Calculated properties

crystal	symmetry	case	experiment	functional	remark	computed band gap [eV]
ordered Sc0.5In0.5N	No. 166	+2% biaxial strain in the (10-10) plane	-	HSE06 hybrid DFT	-	2.68
HfTiO4	I-4m2	-	HfTiO4 (orthorhombic, Pbcn): optical gap = 3.42 eV (film, annealed, indirect allowed transition, XPS Hf:Ti 0.38:0.62, optical absorption)	GW (G0W0 from PBE)	-	4.01
ordered CdSe0.2Te0.8	No. 82	+3% uniaxial strain along [110]	unstrained CdSe0.2Te0.8 (alloy, F-43m): band gap = 1.43 eV (photoluminescence)	HSE06@PBE	-	1.34
MgZn2Br6	No. 164	-	-	WC	doubtful: it relaxed to a cell whose proportions differ from the given one's by over 8%	2.01
VMoN2	P-6m2	-1.5% biaxial strain in the (0001) plane	-	GGA-PBEsol	-	0.00
rock-salt NaF	Fm-3m	-2% uniaxial strain along [110]	unstrained NaF (Fm-3m): band gap = 11.5 eV (approximate value)	GW (G0W0 from PBE)	-	10.38
vacancy-ordered double perovskite rubidium hexabromostannate	-	at 1 GPa	-	HSE06@PBE	-	2.02
cubic perovskite cesium tin fluoride	-	-	-	HSE06@PBE	-	2.22